Computed values

crystal, symmetry, system, theory, remark, result, measured
orthorhombic Zr3NbSi2, No. 63, -, PET-OMAD-S (machine-learned potential), -, lowest zone-center optical phonon frequency (negative if imaginary) 96.18 cm^-1, -
tetragonal strontium copper oxychloride (Sr2CuO2Cl2), No. 139, -, GGA-PBEsol, -, electronic density of states near the Fermi level (within about 0.2 eV) 0.122 states/eV per atom, -
cubic ZrFeRhGa, No. 216, -, WC, -, electronic density of states near the Fermi level (within about 0.2 eV) 0.163 states/eV per atom; ⟨vF⟩ 2.801 10⁵ m/s, -
monoclinic Al4SiO8, No. 12, -1.2% equibiaxial strain in (001), GGA-PBEsol, -, "orientationally averaged effective hole mass (harmonic average) 5.270 mₑ; strain energy Es 3.551 meV atom⁻¹; average in-plane normal stress (+ tensile, − compressive) -4.569 GPa", -
hexagonal scandium fluoride (ScF3), No. 194, -, GGA-PBEsol, -, calculated band gap 4.84 eV, -
Pt2Cu2Mn, R-3m, on the lattice of Pt2Cu2Al, WC, -, net spin moment 0.75 μB per atom, -
monoclinic PbSn4MgSe6, No. 10, -, r²SCAN, -, average distance from the Mg site to its 6 nearest neighbors 2.844 Å, -
orthorhombic Cu6GaSb, No. 25, -, r²SCAN, -, unit cell dimension a 4.210 Å; b 5.487 Å; length of lattice vector c 4.609 Å; density 8.932 g/cm^3; average nearest-neighbor distance ⟨dNN⟩ 2.579 Å; minimum distance from Sb to its nearest neighbors 2.686 Å, -
tetragonal Ag2BrI, No. 123, -, GGA-PBEsol, -, elastic modulus C33 83.99 GPa; elastic modulus C44 8.48 GPa; Poisson's ratio νH in the Hill approximation 0.383; longitudinal sound velocity vl (polycrystalline) 3.080 km s⁻¹; polycrystalline shear wave velocity 1.340 km s⁻¹; elastic-constant Debye temperature TD 154.0 K, -
monoclinic Mg3Zn2CdSe3Te3, No. 8, -, optB88-vdW, -, V/N 29.1 Å³/atom, -
tetragonal La2Hf2O5Se2, No. 139, +0.75% equibiaxial strain in (001), GGA-PBEsol, -, CBM effective mass 0.58 mₑ, -
HgZnSSe, R3m, -, GGA-PBEsol, -, V/N 23.9 Å³/atom, -
trigonal NbPtSe2Te2, No. 164, -, PBEsol+DMFT, -, largest long-lived d-shell local moment in the paramagnetic state 0.234 μ_B; largest unscreened (instantaneous) d-shell local moment 1.776 μ_B; quasiparticle mass renormalization 1.149, -
Sn5Se6, R-3m, +2% biaxial strain in the (0001) plane, r2SCAN+rVV10, -, calculated band gap 0.00 eV, -
orthorhombic TbPtC2, No. 38, "ε_[100] = -1%, uniaxial", r²SCAN, "doubtful: the cells may be in different spin or electronic states, so their differences needn't come from the stated change", electronic density of states near the Fermi level (within about 0.2 eV) 0.723 states/eV per atom; ⟨vF⟩ 1.497 10⁵ m/s; spin polarisation in the vicinity of the Fermi level -73.72 %; maximum site-projected spin moment 5.719 μ_B, -
monoclinic Y2CrMoCSi2, No. 8, -, PET-OMat-S (machine-learned potential), -, Hill shear modulus 72.09 GPa; Hill-averaged Young's modulus 183.8 GPa; Poisson's ratio νH in the Hill approximation 0.275; longitudinal sound velocity vl (polycrystalline) 6.443 km s⁻¹; polycrystalline shear wave velocity 3.591 km s⁻¹; elastic-constant Debye temperature TD 465.6 K, -
monoclinic NbZnCd2In3, No. 12, -, HSE, -, electronic density of states near the Fermi level (within about 0.2 eV) 0.236 states/eV per atom, -
orthorhombic Fe4Co2PtNi3, No. 38, under 6 GPa pressure, r²SCAN, -, electronic density of states near the Fermi level (within about 0.2 eV) 0.666 states/eV per atom; spin polarisation in the vicinity of the Fermi level -62.24 %; maximum site-projected spin moment 3.028 μ_B, -
orthorhombic InAl3SbAs3, No. 25, -, BEEF-vdW, -, formation energy -0.31 eV per atom, -
orthorhombic PbSiC2, No. 25, -, rev-vdW-DF2, doubtful, ⟨vF⟩ 6.997 10⁵ m/s, -
AgIn3, Pmmn, -, PET-OMAD-S (machine-learned potential), doubtful: it relaxed to a cell whose proportions differ from the given one's by over 8%, formation energy 0.01 eV per atom, -
monoclinic Sn4Zr4CN, No. 12, -, PET-OMat-S (machine-learned potential), without LO-TO splitting, highest Γ-point phonon frequency 405 cm^-1, -
tetragonal Cu3SbSe4, No. 121, -, r²SCAN, -, V/N 22.6 Å³/atom, volume = 22.59 Å³/atom (diffraction)
cubic UNi4Al, No. 216, +3% equibiaxial strain in (001), r²SCAN, "doubtful: the average over energy may be far from the value at the Fermi level itself, and can even change the other way", electronic density of states near the Fermi level (within about 0.2 eV) 1.241 states/eV per atom, -